Computed values

Task: estimate the DFT (PBEsol) result for Mg3ZnO4 (Pm-3m, No. 221) (remark: without LO-TO splitting).
Answer: top optical phonon 517 cm⁻¹

Q: What does PET-OMAD-S (machine-learned potential) give for Al3P2As (P3m1, No. 156) (remark: without LO-TO splitting)?
A: The top optical phonon is 428 cm⁻¹.

Q: What does SevenNet-0 (machine-learned potential) give for Mo2Al2Cu (I4mm, No. 107) (remark: doubtful: it relaxed to a cell whose proportions differ from the given one's by over 8%; without LO-TO splitting)?
A: The top optical phonon is 294 cm⁻¹.

Task: estimate the SevenNet-0+D3(BJ) (machine-learned potential) result for ScInO3 (C2/m, No. 12) (remark: without LO-TO splitting).
Answer: top optical phonon 638 cm⁻¹

Q: What does PET-OMat-S (machine-learned potential) give for Hf2V2GeSi (P4mm, No. 99) (remark: without LO-TO splitting)?
A: The top optical phonon is 364 cm⁻¹.

Task: estimate the DFT (PBEsol) result for W2Mo (P-3m1, No. 164) (+1.5% biaxial strain in the (0001) plane, other dimensions held) (remark: without LO-TO splitting).
Answer: top optical phonon 214 cm⁻¹

Q: What does PET-OMAD-S+D3(BJ) (machine-learned potential) give for Al2PAs (R3m, No. 160) (remark: without LO-TO splitting)?
A: The top optical phonon is 427 cm⁻¹.

As measured, unstrained GaN (P63mc) has a highest zone-centre phonon of 692 cm⁻¹ (300 K, inelastic x-ray scattering).
Q: What does DFT (PBEsol) give for α-GaN (+2% biaxial strain in the (0001) plane) (remark: without LO-TO splitting)?
A: The top optical phonon is 661 cm⁻¹.